## Cd2Al4S7 in Fmm2
r²SCAN+rVV10 results
calculated band-gap energy: 2.11 eV

## HgAg₂SiS₄ in I4̄2m, tetragonal
G0W0 with spin-orbit coupling results
calculated band-gap energy: 1.57 eV

## Zn₂NCl in Pna2₁, orthorhombic
r²SCAN+rVV10 results
calculated band-gap energy: 2.50 eV
experimental value: band gap 3.21 eV

## AlInTeO₆ in P312, trigonal
r²SCAN+rVV10 results
calculated band-gap energy: 2.76 eV

## AlSCl in P-3m1
HSE results
calculated band-gap energy: 4.64 eV

## Bi₃SbS₆ in Pc, monoclinic
an optimally tuned hybrid with spin-orbit coupling results
calculated band-gap energy: 1.40 eV

## RuZn₁₆Si₁₅N₃₂ in P1, triclinic, start: r²SCAN
GW (G0W0@r²SCAN) results
calculated band-gap energy: 2.65 eV

## Ta₂SiC in P6₃/mmc, hexagonal
HSE results
calculated band-gap energy: 0.00 eV

## HgLi₂S₂ in Pna2₁, orthorhombic
HSE results
calculated band-gap energy: 3.09 eV

## SnCaF₆ in P3̄1c, trigonal
HSE results
calculated band-gap energy: 8.08 eV

## Cs3Ga3Te2S4 in C2/c
r²SCAN+rVV10 results
calculated band-gap energy: 2.27 eV

## KNa(HNO3)4(NO3)2 in P1
HSE results
calculated band-gap energy: 4.83 eV

## Hf₂TeS₃ in P3̄m1, trigonal
HSE results
calculated band-gap energy: 0.71 eV

## V₂BaO₆ in Pmc2₁, orthorhombic
G0W0 with spin-orbit coupling results
calculated band-gap energy: 5.15 eV

## Ta₇RhLi₄O₂₂ in C2, monoclinic
r²SCANh results
calculated band-gap energy: 1.56 eV

## LaBO3 in R-3c
HSE results
calculated band-gap energy: 6.37 eV

## Cr₁₆AuBi₃Ag₃NaO₅₆ in I4, tetragonal
G0W0 with spin-orbit coupling results
calculated band-gap energy: 2.44 eV

## Sr4Ce4O11(O2) in Pm
r²SCAN results
calculated band-gap energy: 2.43 eV

## ThP2O7 in P-1
HSEsol results
calculated band-gap energy: 7.40 eV

## SrO2 in C2/c
HSE results
calculated band-gap energy: 5.10 eV

## Ca2OSe in Pmmm
HSE results
calculated band-gap energy: 2.64 eV

## Mg6SbAsN2 in Pmma
HSE results
calculated band-gap energy: 1.78 eV

## BiMoO4Cl in C2/m
r²SCAN+D4 results
calculated band-gap energy: 1.49 eV

## Cr₂Ge₃O₁₂ in C2/c, monoclinic
HSE results
calculated band-gap energy: 2.42 eV